| formula | space group | case | method | result | lab value |
|---|---|---|---|---|---|
| triclinic Ba15BiCu8W8O48 | P1 | - | r2SCAN+U | N(EF) 0.084 per eV per atom | - |
| tetragonal mercury indium tin phosphide (HgIn2SnP4) | I-42m | - | a learned potential, on slabs that it relaxed and DFT didn't | Wulff-averaged surface energy from slabs optimized by a machine learning interatomic potential without DFT relaxation 0.85 J/m^2; fractional contribution of the dominant facet family to the Wulff surface area, using MLFF-relaxed rather than DFT-relaxed slabs 26 %; equilibrium morphology flatness from MLFF-optimised slabs without DFT re-optimisation 1.03; elongation of the Wulff construction from slabs optimized with a machine learning interatomic potential but not with DFT 1; ECS sphericity from MLFF-relaxed slabs without DFT relaxation 0.96 | - |
| orthorhombic Nb11Co10Au4Hg4Sn11 | Amm2 | - | r2SCAN+rVV10 | E_form -0.20 eV atom⁻¹ | - |
| rhombohedral AlSiTe | R-3m | temperature: 300, carriers: electrons, doping: 19 | r2SCAN's bands with HSE06's correction to the gap (with spin-orbit coupling) | theoretical energy gap including spin-orbit interaction 1.49 eV | - |
| tetragonal silver beryllium tin sulfide (Ag2BeSnS4) | I-42m | - | r2SCAN | average volume per atom 21.1 Å³ per atom | - |
| rhombohedral ordered Mg0.75Zn0.25O | R-3m | - | r2SCAN+U, scaled to measurement | Mn²⁺ emission energy (r2SCAN+U) 1.73 eV | - |
| monoclinic HfNb3Mn4Fe2Si2 | Cm | - | r2SCAN | E_form -0.36 eV atom⁻¹ | - |
| rhombohedral GeOs4Te7 | R3 | - | r2SCAN | average volume per atom 21.9 Å³ per atom | - |
| cubic cobalt iron silicide (Co2FeSi) | Fm-3m | - | r2SCAN | maximum on-site magnetic moment 3.10 Bohr magnetons; μ0M 1.59 T; Fermi-level spin polarization magnitude 70 %; min(E_non-FM) − EFM 183.7 meV per magnetic atom | ordered moment = 2.6 μB (L2_1 full Heusler, for Fe, 300 K, XMCD at L2), saturation magnetisation = 1.546 T (bulk) |
| LiNbCu2 | I-4 | face: (0 0 1) | r2SCAN | average surface energy of the equilibrium crystal shape 0.78 J/m^2; proportion of the equilibrium particle surface occupied by the dominant facet type 61 %; flatness of the equilibrium crystal shape 3.15; particle elongation (Gibbs–Wulff construction) 1; sphericity Ψ of the equilibrium particle shape 0.73; formation energy E_f of 5 nm NPs 0.242 eV atom⁻¹ | - |
| tetragonal HfGeTe | P4/nmm | (001)-oriented surface | r2SCAN+rVV10 | E_surf 0.30 J/m^2 | - |
| SrTa2Ru3 | P4/mmm | - | r2SCAN | E_form -0.22 eV atom⁻¹ | - |
| monoclinic rhodium bismuth antimonide (Rh2BiSb) | P21/m | - | r2SCAN+D4 | crystallographic density Dx 11.22 g/cc; E_compound − E_competing phases -6 meV/atom; N(EF) 0.42 per eV per atom | - |
| Sr4La3Pd17 | P-43m | neutral Pd vacancy, Pd-rich | r2SCAN | ΔEf -0.25 eV | - |
| tetragonal zirconium titanium germanide (ZrTiGe) | P4/nmm | no spin | r2SCAN | crystallographic density Dx 6.46 g/cc; cohesion energy 5.55 eV atom⁻¹; N(EF) 0.804 per eV per atom | - |
| tetragonal LiAg2SbS4 | I-4 | - | r2SCAN+rVV10 | K0 46 GPa | - |